DFT results

Within PBE+D3(BJ), arsenic replacing germanium (site 2 of 6) in SiGe (#156) (1/18 substitution) is found to have a computed widest gap near the Fermi level of 0.204 eV and a computed gap between filled and empty levels of 0.000 eV. As measured, Si0.5Ge0.5 (alloy, amorphous) has an optical gap of 1.45 eV (film, hydrogenated a-Si,Ge:H, about 50 at.% Ge, glow discharge, Tauc plot).
Within SevenNet-0 (machine-learned potential), C16 FeZr₂ is found to have a volume of 18.8 Å³ per atom. In the lab, it shows a volume of 19.01 Å³/atom (diffraction).